DFT results

1. Ti2Ru4PtAl3 [No. 160], uniaxial [0001] strain of -1.5%: DFT-LDA atomic volume 13.4 Å^3/atom
2. 4H-ZnS [P63mc]: DFT (PBEsol) atomic volume 19.2 Å^3/atom; vs experimental value: volume 19.81 Å³/atom (4-layer polytype, diffraction)
3. SnGeS2Se2, freestanding sheet: DFT (r2SCAN) (remark: doubtful) ionization potential (IP) 6.49 eV
4. HfZrNbN3 [P3m1], +2.4% biaxial strain in the (0001) plane, other dimensions held: DFT (r2SCAN) density of states within about 0.2 eV of the Fermi energy 0.348 states/eV per atom, strain energy 24.43 meV/atom, average in-plane stress (tensile positive) 13.79 GPa